{"formula": "In6PNAs2Sb2", "sg": "Cm", "xc": "PBEsol", "average volume per atom [Å3/atom]": 27.0}
{"formula": "TlFeO3", "sg": "R-3c", "xc": "PBE", "average volume per atom [Å3/atom]": 11.4, "experiment": "TlFeO3 (Pnma): volume 11.28 Å³/atom (diffraction)"}
{"formula": "phenacite-type Ge3N4", "xc": "rev-vdW-DF2", "average volume per atom [Å3/atom]": 12.8}
{"formula": "Na2S", "sg": "P63/mmc", "xc": "PET-OMat-S (machine-learned potential)", "average volume per atom [Å3/atom]": 20.8, "experiment": "Na2S (Fm-3m): volume 23.39 Å³/atom (diffraction)"}
{"formula": "La2TiNiO6", "sg": "Fm-3m", "xc": "PBEsol", "average volume per atom [Å3/atom]": 11.6}
{"formula": "Rh3Co7", "sg": "P3m1", "case": "-1% biaxial strain in the (0001) plane", "xc": "PBEsol", "average volume per atom [Å3/atom]": 11.4}
{"formula": "Al2Sn", "sg": "I4/mmm", "xc": "PBE+D3(BJ)", "average volume per atom [Å3/atom]": 19.8}
{"formula": "delta-MoN", "sg": "P63mc", "case": "+1.5% biaxial strain in the (0001) plane", "xc": "PET-OMat-S (machine-learned potential)", "average volume per atom [Å3/atom]": 10.3, "experiment": "unstrained MoN (P63mc): volume 10.01 Å³/atom (diffraction)"}